Simulation summary

| Crystal | Symmetry | Method | Cell volume per atom [Å3/atom] | expt. |
|---|---|---|---|---|
| ScUS3 | Cmcm | DFT-r2SCAN | 21.2 | - |
| LuMnCo4 | Cmmm | DFT-r2SCAN | 14.1 | - |
| TiSi4C5 | P3m1 | DFT-PBE | 10.6 | - |
| Mn2HfAl | Fm-3m | DFT-r2SCAN | 15.5 | - |
| Co4Fe5Ge3O16 | Cm | DFT-r2SCAN | 10.4 | - |
| MgTiO3 | R32 | r2SCAN+U | 10.2 | MgTiO3 (R-3): volume 10.25 Å³/atom (diffraction) |
| CuPt-ordered InAs0.5P0.5 | R3m | r2SCAN+rVV10 | 26.8 | - |
| LaNi2Pt3 | P6/mmm | DFT-r2SCAN | 16.8 | - |